Simulation summary

## In2KNaO2 in Cm
LAK results
calculated bandgap energy: 0.38 eV

## Ga2AgAu in Cmcm
r2SCAN+SOC results
calculated bandgap energy: 0.00 eV

## CoLi5SeO2 in P4/mmm
DD-r2SCANH results
remark: doubtful: the k-points may have missed a band edge, or a crossing of bands
calculated bandgap energy: 3.38 eV

## CuSiPS in R3m
hybrid DFT (HSE06) results
calculated bandgap energy: 1.04 eV

## Cu16AuAg3Hf4 in P-43m, at 3 GPa
DFT (r2SCAN) results
calculated bandgap energy: 0.00 eV

## Al2TeSe4 in C2/m, fixed Ga2TeSe4 cell
SCAN results
calculated bandgap energy: 1.53 eV

## Te in P4_1
QSGW results
calculated bandgap energy: 0.56 eV
expt.: Te (P3121): band gap 0.32 eV (298 K)

## HgF in I4/mmm
r2SCAN+rVV10 results
calculated bandgap energy: 1.38 eV

## InAu2Ag6 in Immm, fixed Cu2Ag6In cell
hybrid DFT (HSE06) results
calculated bandgap energy: 0.00 eV

## GeSi4C2 in R3m
hybrid DFT (HSE06) results
calculated bandgap energy: 0.00 eV

## CdB2O4 in I4/m, ε_[001] = -3.6%, uniaxial
rev-vdW-DF2 results
calculated bandgap energy: 2.47 eV

## In6GaSb7 in R3
HISS results
calculated bandgap energy: 0.76 eV

## AlB2-type CrB2 in P6/mmm, +2% (0001) biaxial strain
HSEsol results
calculated bandgap energy: 0.00 eV
expt.: unstrained CrB2 (P6/mmm): band gap 0 eV (a metal, no gap)

## NbSbO5 in P4/nmm
DSH results
calculated bandgap energy: 5.12 eV

## Sn2PtCo2Pd in P3m1, fixed PdCo2PtGe2 cell
HLE17 results
calculated bandgap energy: 0.00 eV

## CoSrSb in P6_3/mmc
hybrid DFT (HSE06) results
calculated bandgap energy: 0.00 eV

## Ba3In2As2P2 in Cm, +1.5% biaxial strain in the (001) plane
evGW@r2SCAN results
calculated bandgap energy: 0.85 eV

## LaPdIn2Si in I4mm, +5.4% shear strain between [001] and [100]
DFT (r2SCAN) results
calculated bandgap energy: 0.00 eV

## CdNa4As2 in R-3m, +1.2% (0001) biaxial strain
DD-RSH-CAM results
calculated bandgap energy: 1.37 eV

## montroydite (HgO) in Pnma, -2.4% uniaxial strain along [010]
DD-r2SCANH results
calculated bandgap energy: 2.28 eV
expt.: unstrained HgO (Pnma): band gap 2.2 eV (at an unstated temperature)

## C22H15Br2O6P in P1
HSE06+D3(BJ) results
calculated bandgap energy: 4.34 eV

## Tl2AgSb in Amm2
DFT (LDA) results
calculated bandgap energy: 0.00 eV

## MoSr3O6 in C2/m
hybrid DFT (HSE06) results
calculated bandgap energy: 3.66 eV

## PdMoTiHf in P4mm
mBEEF results
calculated bandgap energy: 0.00 eV